First-principles data

Si$_2$Se (space group #63), atomically thin sheet, layer count 1 by r2SCAN+rVV10 -> mean nearest-neighbour (NN) spacing 2.313 Å, z$_{max}$ − z$_{min}$ of the atomic positions 6.998 Å, a-axis lattice constant 3.596 Å, unit-cell edge length b 3.909 Å
AuAg$_2$InSn (space group #42) by DFT (PBEsol) (remark: doubtful: the cell and its end members may not have kept one structure) -> ΔE$_{mix}$ vs. I4mm AuAg$_2$In$_2$ and I4mm AuAg$_2$Sn$_2$ 18.86 meV atom⁻¹
LaRh$_4$Sn$_6$ (space group #121), lead dopant on a tin site ($\mathrm{Pb_{Sn}}$) (site 1 of 2), substituted fraction x = 1/18 by mTASK -> DOS within ~0.4 eV of E$_F$ 0.357 states/eV per atom
Ta$_2$MoS$_5$Se, neutral missing selenium atom ($\mathrm{v_{Se}}$) in a sheet, 36-site supercell by rev-vdW-DF2 -> DOS within ~0.4 eV of E$_F$ 0.458 states/eV per atom
NaBa$_3$Ru$_2$O$_9$ (space group #164), calcium dopant on a barium site ($\mathrm{Ca_{Ba}}$) (site 1 of 2), substituted fraction x = 1/6 by DFT (r2SCAN) -> a-axis lattice constant 5.688 Å, lattice parameter c 7.133 Å, avg. dopant–NN distance (12 neighbors) 2.797 Å, relative change in mean atomic volume -1.601 %
chalcopyrite magnesium silicon arsenide, ruthenium dopant on a magnesium site ($\mathrm{Ru_{Mg}}$), substituted fraction x = 1/10 by DFT (r2SCAN) -> calculated width of the largest electronic gap close to E$_F$ 0.688 eV, calculated HOMO-LUMO gap 0.688 eV [experiment: undoped MgSiAs2 (I-42d): band gap 1.83 eV]
MgCdSSe (space group #31), (110) facet, 10.8-Å-thick slab by DFT (PBEsol) -> surface energy per unit area 0.42 J/m^2
Ba$_3$TiSn$_2$O$_9$ (space group #164), lead dopant on a tin site ($\mathrm{Pb_{Sn}}$), substituted fraction x = 1/4 by DFT (r2SCAN) -> calculated width of the largest electronic gap close to E$_F$ 2.278 eV, calculated HOMO-LUMO gap 2.278 eV
delta-tungsten mononitride by mBEEF -> volume 10.0 Å³ per atom [experiment: volume 10.23 Å³/atom (diffraction)]
Ti$_2$Ni$_3$Cu$_3$ (space group #155), (10$\bar{1}$0) facet, 3.9-Å-thick slab by DFT (PBEsol) -> DOS within ~0.2 eV of E$_F$ 0.818 states/eV per atom
RbNa$_2$TaSe$_4$ (space group #121), arsenic dopant on a selenium site ($\mathrm{As_{Se}}$), substituted fraction x = 1/16 by hybrid DFT (HSE06) -> calculated width of the largest electronic gap close to E$_F$ 1.464 eV, calculated HOMO-LUMO gap 0.953 eV, total magnetic moment per cell 1 Bohr magnetons, maximum local spin moment 0.323 Bohr magnetons
SrLaGe$_4$ (space group #119) by DFT (PBEsol) -> volume 24.0 Å³ per atom
Mg$_5$Pt$_6$Al (space group #71), (001) facet, 12.4-Å-thick slab by DFT (PBEsol) -> WF 4.16 eV
Nb$_4$W$_5$ (space group #139), (100) facet, 19.2-Å-thick slab by DFT (PBEsol) -> calculated VBM–CBM gap 0.00 eV
ScV$_2$AlO$_6$ (space group #146) by r2SCAN+rVV10 -> spin polarization ratio near the Fermi energy 100 %
Ti$_2$CO, slab model of the (110) surface, thickness ≈ 8 Å, V substituted for the outermost Ti by DFT (PBEsol) -> DOS within ~0.2 eV of E$_F$ 0.508 states/eV per atom, spin polarization ratio near the Fermi energy -17.96 %, maximum local spin moment 0.399 Bohr magnetons
RhPd8 (space group I4/mmm), (110) surface, 17.4 Å film by r2SCAN+SOC -> DOS within ~0.2 eV of E$_F$ 2.009 states/eV per atom
In$_2$ZrCl$_6$ (space group #12), (001) facet, 5.7-Å-thick slab by hybrid DFT (HSE06) -> electron affinity 3.71 eV
AuSb$_2$S$_2$ (space group #11), atomically thin sheet, 2-layer-thick film by r2SCAN+rVV10 -> mean nearest-neighbour (NN) spacing 2.490 Å, z$_{max}$ − z$_{min}$ of the atomic positions 16.31 Å, average interlayer spacing 8.306 Å
TiCoAl (space group I4mm) by EAM (force field) (remark: doubtful: it relaxed to a cell whose proportions differ from the given one's by over 8%; without LO-TO splitting) -> highest phonon wavenumber at q = 0 (without LO–TO splitting) 276 cm^-1
Fe$_2$PtNi$_6$ (space group #12) by DFT (PBEsol) -> volume 11.2 Å³ per atom
Sb$_2$SSeI$_2$ (space group #6), atomically thin sheet, layer count 1 by TASK -> calculated VBM–CBM gap 2.05 eV
Sc$_3$NiZn$_2$ (space group #65) by optB88-vdW -> volume 17.2 Å³ per atom
ZrV$_3$C$_4$ (space group #166), (11$\bar{2}$0) facet, 7.5-Å-thick slab by DFT (PBEsol) -> WF 3.87 eV